Calculated properties

According to DFT (PBEsol), the (10-10) surface of ZrTiN2 in R-3m (5.4 Å film) has a workfunction of 3.9 eV. According to PBE+D3(BJ), a 2D slab of TiZrPTe2 in R3m (2 monolayers) has a workfunction of 5.0 eV. According to DFT (PBE), the (10-10) δ′-NbN surface (thickness t = 10.3 Å) has a workfunction of 3.7 eV. Measurements on NbN (phase not stated) find a work function of 3.92 eV. According to DFT (PBEsol), a (110) film of BN (about 8 Å thick, with In for the outermost B) has a workfunction of 4.0 eV. According to DFT (PBE), the (111) bcc Fe surface in Im-3m (thickness t = 4.9 Å) has a workfunction of 3.9 eV. As measured, it has a work function of 4.3 eV (single crystal, (111) face). At the PBE+D3(BJ) level, a 2D slab of 1T-TaS2 (3 monolayers) shows a workfunction of 5.1 eV. In experiments on TaS2 (P-3m1), the work function is 5.2 eV. According to DFT (PBE), the (010) WMoGeSi3 surface in Amm2 (thickness t = 4.6 Å) has a workfunction of 4.4 eV. According to revPBE+D3(BJ), the (100) surface of MgAg3 in I4/mmm (6.1 Å film) has a workfunction of 3.9 eV.